DFT results

compound, space group, system, measured, theory, remark, result
Al₂Ga₂O₈Sn, C2/m, +3% uniaxial strain parallel to [001], -, mBJ, doubtful, hole effective mass (harmonic mean over directions) 3.158 m_0
Hf₃S₅Se, P3m1, -, "Hf3S5Se (alloy, P-3m1): band gap = 1.73 eV (300 K, optical absorption edge)", HSE, -, calculated smallest direct gap 2.162 eV